DFT results

compound; space group; system; theory; net spin moment [μB per atom]; measured
Fe3Sn2; R-3m, No. 166; -3% biaxial strain parallel to (0001); r2SCAN; 1.3; unstrained Fe3Sn2 (R-3m): net moment 1.18 μB/atom (roughly, at 5 K)